Lattice constant a: theory against experiment

Sc2Ir6B (Fm-3m): calculated: r²SCAN 8.011 Å | lab: 7.965 Å (ordered double perovskite boride (boron-vacancy ordered, K2PtCl6-type arrangement), X-ray diffraction)
hexagonal CuS: calculated: r²SCAN 3.771 Å; GGA-PBE 3.806 Å; GGA-PBEsol 3.743 Å | lab: 3.81 Å (covelline)
CsYbS2 (R-3m): calculated: HSE 4.012 Å | lab: 4.022 Å
K2TiF6 (P-3m1): calculated: r²SCAN 5.7 Å; GGA-PBEsol 5.71 Å; GGA-PBE 5.816 Å | lab: 5.71 Å (trigonal); 5.715 Å (trigonal); 5.72 Å (J1_13 type)